Calculated properties

Formula	Symmetry	Theory	Remark	Result	experimental value
spinel CdCr₂O₄	-	vdW-DF-cx	without LO-TO splitting	highest Γ-point phonon frequency 658 cm^-1	highest zone-centre phonon = 647 cm⁻¹ (cubic spinel, single crystal, 290 K, Raman scattering)
Eu₂O₁₂W₃	C2/c	HSE06+D3	D3 may have made this false; of the electrons alone, at long wavelengths	refractive index 1.95; birefringence Δn 0.0432	-
Bi2MnTe4	R-3m	DFT (r2SCAN)	-	cohesive energy (Ec) 2.75 eV atom⁻¹	-
tetragonal F₄LiLu	-	r2SCANh	-	bulk modulus K 95 GPa	bulk modulus = 85 GPa (tetragonal I4_1/a, Birch-Murnaghan fit to experimental P-V data)
NaFeO2	Pna21	optB88-vdW	in its own antiferromagnetic order	net spin moment 0.00 Bohr magnetons per atom	NaFeO2 (R-3m): saturation moment per atom = 1.25 μB (in a saturating field, pulsed-field magnetization to 25 T)
O₄Pb₃	P4₂/mbc	PBE+D3	-	volume 18.9 A^3/atom	volume = 18.20 Å³/atom (293 K, diffraction)
corundum-type O₃Ti₂	-	vdW-DF-cx	-	modulus of elasticity in shear (isotropic) 88.9 GPa; isotropic modulus of elasticity E 236 GPa; effective isotropic Poisson ratio 0.328; stiffness matrix element C11 349 GPa; stiffness matrix element C12 175 GPa; stiffness matrix element C13 174 GPa	shear modulus = 93.92 GPa (α-Al2O3 type, 300 K, Hill average of single-crystal constants, ultrasonic pulse), Poisson's ratio = 0.303 (α-Al2O3 type, 300 K, Hill average of single-crystal constants, ultrasonic pulse)
CdEuGeS₄	Ama2	vdW-DF-cx	-	heat of formation -1.02 eV atom⁻¹	-
AlO₃Sm	Pnma	BLYP	-	stiffness matrix element C33 347 GPa; stiffness matrix element C44 130 GPa; stiffness matrix element C66 140 GPa	-
BSb	F4̄3m	DFT (r2SCAN)	-	heat of formation 0.30 eV atom⁻¹	-
FeLa₄Sb₂Se₁₀	Pbcm	B3LYP	-	spin contribution to the Fe magnetic moment 3.38 μB	-
CaGa₂O₄	Pna2₁	PBE0	of the electrons alone, at long wavelengths	refractive index 1.76; birefringence Δn 0.0397	CaGa2O4 (phase not stated): refractive index = 1.751 (at 589 nm, least principal value)